Computed values

Task: estimate the r2SCAN result for the neutral Ta vacancy in TiTaNbIr (F-43m) (32-atom supercell, referenced to the pure elements).
Answer: energy of formation 3.1 eV

Q: What does PBEsol give for the Zr2Ag3(100) surface (P4/nmm) (3.5 Å thick)?
A: The surface formation energy is 1.8 J/m².

Q: What does MS-B86bl give for the AuAg4(101) surface (I4/mmm) (8.5 Å thick) (remark: doubtful: it includes the strain energy of another functional's geometry)?
A: The surface formation energy is 1.0 J/m².

Task: estimate the HSE06 result for cadmium metasilicate (R-3).
Answer: atomic volume 10 Å³ per atom
When CdSiO3 (P21/c) is measured, the volume is 12.62 Å³/atom (293 K, diffraction).